Calculations on HfCuF6 (space group R-3, no. 148) with SevenNet-0 (machine-learned potential) yield a mean atomic volume of 15.2 Å³ per atom.

Calculations on karrooite (MgTi2O5) (space group Cmcm) (+1.6% biaxial strain in the (010) plane) with rigid-ion Morse (force field) yield a mean atomic volume of 11.9 Å³ per atom. In experiments on unstrained MgTi2O5 (Cmcm), the volume is 11.37 Å³/atom (diffraction).